Calculations on Sn₄Ni₃Co₃Te₂S₂ (Cm) with r2SCAN yield an enthalpy of formation of -0.12 eV atom⁻¹.
With rVV10, we obtain for an ultrathin sheet of B₂CTe (R3m) (thickness of 3 layers) a cleaving energy of 0.69 J/m^2.
Calculations on a (100) film of TiGeSb (about 7 Å thick) with rSCAN yield a density of states N(E) averaged over approximately EF ± 0.2 eV of 0.676 states/eV per atom.
Calculations on Sb₂Y₃Al₃N₈ (Pm) with PBE yield a direction-averaged hole mass mh (harmonic mean) of 1.144 m_e.
With PBEsol, we obtain for an ultrathin sheet of In₃Se₂S an ionization energy of 6.11 eV.
With WC, we obtain for a (100) slab of indium monobismuthide (InBi) (P4/nmm) (slab thickness = 12.4 Å) (remark: doubtful: it includes the strain energy of another functional's geometry) a surface energy σ of 0.54 J/m^2.
With PBEsol, we obtain for a (112̄0) slab of HgZnSeTe (R3m) (slab thickness = 8.6 Å) an ionization energy of 5.27 eV.
Calculations on a (100) slab of Si₃GeSn₂ (I4̄m2) (6.2 Å slab, dangling bonds saturated with H) with PET-MAD-S 1.6 (machine-learned potential) yield a γ (relative to bulk and molecular H₂) of 0.343 J/m^2.
With PBE, we obtain for the (010) surface of TiGeO4 (Cmmm) (13.0 Å film) a surface energy σ of 0.73 J/m^2.
Calculations on a sheet of Ge3H with LDA yield a calculated minimum direct energy gap of 0.472 eV.
Calculations on a (110)-oriented film of BiNa (around 12 Å thick, {100} surface in the parent cubic setting, substitutional Cd on the outermost Na sites) with PW91 yield an E_vac − EF of 4.16 eV.
With PBE+D3(BJ), we obtain for an ultrathin sheet of Nb₄SiTe₄ (Pbam) (thickness of 2 layers) an E_vac − EF of 4.75 eV.
With PBE, we obtain for InAl₂YN₄ (Cmmm) (remark: doubtful: the cell and its end members may not have kept one structure) a ΔE_mix vs. Cmmm YAl₃N₄ and Cmmm YIn₃N₄ of 197.3 meV per atom.
With revTPSS, we obtain for ordered Si₀.₅Sn₀.₅ (R3m) a density of states N(E) averaged over approximately EF ± 0.4 eV of 0.200 states/eV per atom.
Calculations on a (112̄0) slab of Ti₂Zr (P6̄m2) (slab thickness = 11.7 Å) with r2SCAN yield a density of states N(E) averaged over approximately EF ± 0.2 eV of 1.404 states/eV per atom.
Calculations on a (112̄0) slab of YKS₂ (R3̄m) (slab thickness = 8.1 Å) with r2SCAN yield an E_vac − E_CBM of 1.99 eV.
Calculations on a B_N center in Zr₃CN₂ (I4/mmm) (site fraction 1/10) with PBEsol yield a ΔE_sub of 2.83 eV.
With PBE, we obtain for a (100)-oriented film of CuAl (around 9 angstroms thick, outermost aluminum swapped out for platinum) an E_vac − EF of 4.20 eV.
With PBEsol, we obtain for B2 AlIr (Pm3̄m) an average volume per atom of 13.4 Å3/atom.
Calculations on the (100) surface of Mo2AsP (Pmn21) (6.5 Å film) with PBEsol yield a surface energy σ of 2.06 J/m^2.
With r2SCAN, we obtain for a Sb_As center in Cu₃AsSe₄ (I4̄2m) (site fraction 1/4) a density of states N(E) averaged over approximately EF ± 0.4 eV of 0.351 states/eV per atom.
Calculations on a neutral In vacancy in zinc-blende InSb (F-43m) (32-atom cell) with r2SCAN yield a calculated E_gap (HOMO-LUMO) of 0.000 eV.
Calculations on a (110) slab of zincblende gallium monophosphide (slab thickness = 11.7 Å) with PBE yield an ionization energy of 5.33 eV. As measured, the (110) surface of GaP (F-43m) has an ionisation energy of 6.01 eV ((110) face).
Calculations on MnC2O6 (P21/c) with r²SCAN+rVV10 yield a largest single-site spin moment (m_max) of 3.033 Bohr magnetons.
With r²SCAN+D3(BJ), we obtain for a (110) slab of GaTa₂Sc₂As (F222) (slab thickness = 9.1 Å) an E_vac − EF of 3.71 eV.
With PET-OMat-S (machine-learned potential), we obtain for Co₄MgCaS₈ (F4̄3m) a G_Hill of 30.35 GPa, an isotropic Young's modulus in the Voigt–Reuss–Hill (VRH) scheme of 81.71 GPa, a maximum phonon frequency at Γ (simulation cell) of 432.3 cm-1, a ΔE_mix vs. Fd3̄m MgCo₂S₄ and Fd3̄m CaCo₂S₄ of 6.188 meV per atom, a Hill-averaged Poisson ratio of 0.346 and a speed of sound (longitudinal, polycrystalline) of 5.872 km/s.
With PBE+D3(BJ), we obtain for ScBiSe₂Te (R3m) an enthalpy of formation of -0.87 eV atom⁻¹.
Calculations on ordered Ge₀.₂₅Si₀.₇₅O₂ (Cmmm) with SevenNet-0+D3(BJ) (machine-learned potential) yield an average volume per atom of 8.3 Å3/atom.
With SCAN, we obtain for AlVO4 (I-4m2) a calculated bandgap energy of 0.75 eV.
Calculations on an ultrathin sheet of Sn₄TiS₁₀ with PBEsol yield an ionization energy of 6.42 eV.
With PBEsol, we obtain for a neutral V_C center in MoTaCN (P6̄m2) (calculated in a cell of 32 atoms) a density of states N(E) averaged over approximately EF ± 0.4 eV of 0.419 states/eV per atom.
With RPBE, we obtain for a (10-10) film of Fe2Ni (about 10 Å thick ({211} on the underlying cubic axes)) an E_vac − EF of 3.63 eV.